DFT results

- MoSTe (P-3m1), atomically thin sheet, 4 layers: PET-MAD-S 1.6+D3(BJ) (machine-learned potential) cleavage energy 0.48 J/m2
- Fe2Co (Fmmm), (010) surface, 4.0 Å film: DFT-PBE (remark: doubtful: it includes the strain energy of another functional's geometry) surface energy per unit area 2.39 J/m2
- Bi2O2Se (I4/mmm), neutral H interstitial, 25-atom cell, from the pure elements: PET-OMAD-S (machine-learned potential) formation energy E<sub>f</sub> 0.62 eV
- InGaAlAs<sub>3</sub> (P1), neutral vacant aluminum site (Va<sub>Al</sub>) (site 2 of 2), 24-atom cell, from the pure elements: DFT-PBEsol (remark: doubtful) formation energy E<sub>f</sub> 3.30 eV
- HgZnS2 (R3m), (11-20) surface, 8.1 Å film: Stillinger-Weber (force field) surface energy per unit area 0.87 J/m2
- Li<sub>3</sub>Cl<sub>2</sub>I (I4/mmm), (1 1 0)-oriented surface, 5.5 Å film: PBE0@PBE E<sub>vac</sub> − E<sub>VBM</sub> 7.86 eV
- Co<sub>6</sub>Pd (C2/m): DFT-PBEsol average volume per atom 11.1 Å³ per atom
- IrCoGeSi (P2<sub>1</sub>), (1 0 0)-oriented surface, 9.3 Å film: PET-OMat-S (machine-learned potential) surface energy per unit area 1.39 J/m2
- zinc telluride: DFT-PBEsol calculated E<sub>gap</sub> 1.27 eV [experiment: band gap 2.26 eV]
- BaPtSi<sub>3</sub> (I4mm), (1 0 0)-oriented surface, 6.6 Å film: DFT-PBEsol surface energy per unit area 1.02 J/m2
- KO3Br (R3m): r2SCAN+D3(BJ)-ATM static ε<sub>r</sub> 6.2 [experiment: static permittivity 7.3 (298 K, at 2 MHz)]
- CoWP (Pnma), rhenium-on-tungsten substitution (Re<sub>W</sub>), 1 in 8: r2SCAN+rVV10 (remark: doubtful: it includes the strain energy of another functional's geometry) substitution energy E<sub>sub</sub> 0.24 eV
- Hf<sub>3</sub>ZrO<sub>8</sub> (Pmm2): DFT-PBEsol a-axis length 3.570 Å, unit cell dimension b 7.139 Å, c-axis lattice parameter 5.152 Å
- YCrO3 (Pnma), (001) surface, 5.2 Å film: DFT-PBEsol (remark: not the ground state) nearest-neighbor distance averaged over all atoms 1.964 Å, separation of the film's two opposite outermost atomic planes 4.262 Å, minimum nearest-neighbour distance 1.887 Å
- Sb<sub>4</sub>AsTe<sub>4</sub>Br, atomically thin sheet: DFT-PBE (remark: doubtful) conduction band minimum below the vacuum level 4.53 eV
- BST50 (R3m), nitrogen-on-oxygen substitution (N<sub>O</sub>) (5-fold site), 16.7% N: DFT-PBE net spin magnetic moment per cell 1 μ_B, maximum site-projected spin moment 0.269 μ_B